Computed values

| Crystal | Symmetry | System | Theory | Remark | Result | experimental value |
|---|---|---|---|---|---|---|
| Sc2HfZrRh12 | I4/mmm, no. 139 | - | r2SCAN meta-GGA | - | ρ_calc 11.04 g/cm³; average nearest-neighbor distance 2.756 Å; a 7.828 Å; c-axis lattice parameter 7.825 Å; mean interatomic distance between zirconium and its 12 nearest neighbouring atoms 2.776 Å; mean interatomic distance between hafnium and its 12 nearest neighbouring atoms 2.758 Å | - |
| VC | P-6m2, no. 187 | - | DFT (PBEsol) | - | cell volume per atom 9 A^3/atom | VC (Fm-3m): volume = 9.14 Å³/atom (diffraction) |
| Ir4Cu(101) slab | I4/m, no. 87 | 9.6 Å film | DFT (PBEsol) | - | DOS within ~0.2 eV of EF 1.000 states/eV per atom | - |
| Ti4C2AsP | P-6m2, no. 187 | - | r2SCAN meta-GGA | - | a 3.203 Å; c-axis lattice parameter 11.65 Å; ρ_calc 5.157 g/cm³; average nearest-neighbor distance 2.269 Å; separation of the closest pair of atoms 2.166 Å | - |
| Cs2UO2Cl4 | C2/m, no. 12 | - | DD-r2SCANH | - | computed widest gap in the density of states around EF 6.345 eV; computed HOMO-LUMO gap 6.345 eV | - |
| CaLa2O2(100) slab | I4/mmm, no. 139 | 8.2 Å film | HSE12 | - | WF 2.5 eV | - |
| YNiIn(10-10) slab | P-62m, no. 189 | 19.1 Å film | WC | - | WF 2.8 eV | - |
| Ti2CoNiSi2(010) slab | Pmc2_1, no. 26 | 20.7 Å film | HSE06 hybrid DFT | - | computed energy gap 0.0 eV | - |
| KZnP | P-6m2 | (11-20) surface, 10.1 Å film | DFT (PBEsol) | - | E_vac − E_CBM 2.6 eV | - |
| BaSrAg2Zn2 | P-3m1 | (11-20) surface, 6.9 Å film | HSE06 hybrid DFT | doubtful: it includes the strain energy of another functional's geometry | surface energy σ 0.6 J/m^2 | - |
| Cs2PbF6(11-20) slab | P-3m1, no. 164 | 12.8 Å film | r2SCAN meta-GGA | - | ionization potential 8.5 eV | - |
| PtPd2Al | Fmmm, no. 69 | tin substitutional on aluminum (Sn_Al), 1 in 8 | r2SCAN meta-GGA | - | ΔE_sub 1.0 eV | - |
| AgNCO | Cmcm, no. 63 | chromium substitutional on silver (Cr_Ag), 1 in 8 | HSE06 hybrid DFT | doubtful: the moment doesn't fit the electron count, so bands are partly filled on this k-mesh | computed widest gap in the density of states around EF 1.417 eV; computed HOMO-LUMO gap 0.000 eV; M_tot per cell 4.75 μB; maximum local spin moment 3.675 μB | undoped AgNCO (Cmcm): optical gap = 4.0 eV (optical) |
| V2GaC | P63/mmc | Ta substituting for V, 25% Ta | SCAN | - | DOS within ~0.4 eV of EF 0.525 states/eV per atom | - |
| Ag2Al2SSe3(100) slab | C2, no. 5 | 10.8 Å film | TASK | - | ionization potential 6.6 eV | - |
| Fe4Ni3(11-20) slab | R3m, no. 160 | 4.9 Å film | EAM (force field) | - | surface energy σ 1.8 J/m^2 | - |